First-principles data

We ran HISS on a (001) film of Mg4In5Ga (about 14 Å thick (on the ordered crystal's own axes)) and found that its calculated band gap is 0.00 eV. When Ag6CuPd (No. 69) is calculated with PBEsol (remark: doubtful: it relaxed to a cell whose proportions differ from the given one's by over 8%), the calculated band gap is 0.00 eV. When the (10-10) surface of Rb2LiCrBr6 (P-3m1) (18.9 Å film) is calculated with HSE06, the calculated band gap is 3.09 eV. When a (010) slab of Al4AsPSb2 (No. 8) (4.1 Å film) is calculated with HSE06, the calculated band gap is 2.36 eV. When a (101) slab of BaLa2O2 (No. 139) (12.2 Å film) is calculated with vdW-DF3-opt1, the calculated band gap is 0.00 eV. We ran rev-vdW-DF2 on MgZrSb (I4/mmm) and found that its calculated band gap is 0.00 eV. When a (11-20) slab of CaGe2LaNi4 (No. 187) (4.1 Å film) is calculated with HSEsol, the calculated band gap is 0.00 eV. We ran HSE06 on Hg2SSeTe2Zn2 (No. 1) and found that its calculated band gap is 0.84 eV. When a (110) slab of Co5CuGa4 (No. 123) (4.0 Å film) is calculated with HSE12s, the calculated band gap is 0.00 eV. When Ag3Au2Ni4 (No. 12) is calculated with HISS, the calculated band gap is 0.00 eV. When the (010) surface of Sc3GeTe2 (C2/c) (12.0 Å film) is calculated with HSE06, the calculated band gap is 0.00 eV. When Cd2InNaS4 (No. 8) is calculated with HSE06, the calculated band gap is 2.32 eV. When Hf4Te5S3 (Cm) is calculated with optB88-vdW, the calculated band gap is 0.00 eV. We ran HSE03 on the (010) surface of TaIr5 (Cmmm) (11.6 Å film) and found that its calculated band gap is 0.00 eV. In experiments on bulk ScAu (CsCl type, Pm-3m), the band gap is 0 eV (a metal, no gap). We ran HSEsol on the (110) surface of ScAu (Pm-3m) (19.0 Å film) and found that its calculated band gap is 0.00 eV. When B4ScV (No. 191) is calculated with LDA, the calculated band gap is 0.00 eV. We ran HSE12s on OZr2 (No. 136) and found that its calculated band gap is 0.00 eV. When a (110) slab of AsFeMn2 (No. 216) (4.0 Å film) is calculated with HSE06, the calculated band gap is 0.00 eV. When Hf3Ni2Si4 (No. 12) is calculated with HISS+SOC, the calculated band gap is 0.00 eV. When the (100) surface of LiAgMoO4 (I-4) (12.6 Å film) is calculated with HSEsol, the calculated band gap is 4.30 eV. Measurements on bulk CsCuBr3 (orthorhombic, face-sharing octahedral dimers, C2221) find a band gap of 1.8 eV (powder, 300 K, diffuse reflectance UV-Vis). We ran HSE06 on a (100) slab of cesium copper tribromide (No. 139) (7.3 Å film) and found that its calculated band gap is 1.04 eV. We ran HSE12+SOC on a (010) slab of LiNaSe2Zn (No. 12) (6.1 Å film) and found that its calculated band gap is 2.33 eV. When As2B2GaSb (No. 44) is calculated with r2SCAN, the calculated band gap is 0.00 eV. When a (11-20) slab of silver orthotellurate (No. 148) (10.3 Å film) is calculated with HSE03, the calculated band gap is 1.13 eV. When La9Ga4 (I4/m) is calculated with HSE06, the calculated band gap is 0.00 eV. When GeSi7C2 (P1) is calculated with HSE06 (remark: doubtful), the calculated band gap is 0.36 eV. When the (10-11) surface of Ag7In6 (R-3m) (9.6 Å film) is calculated with HSE06, the calculated band gap is 0.00 eV. We ran HSE06+D3 on Br2NbS2 (No. 12) and found that its calculated band gap is 2.45 eV. We ran HSE12 on As2Cs2In2O (No. 12) and found that its calculated band gap is 1.90 eV. When Ir7Rh2 (No. 162) is calculated with r2SCAN, the calculated band gap is 0.00 eV. When I4PbTl2 (No. 12) is calculated with LDA, the calculated band gap is 1.88 eV. We ran HSE06 on a (110) slab of Ga2O7Si2 (No. 12) (14.5 Å film) and found that its calculated band gap is 5.05 eV.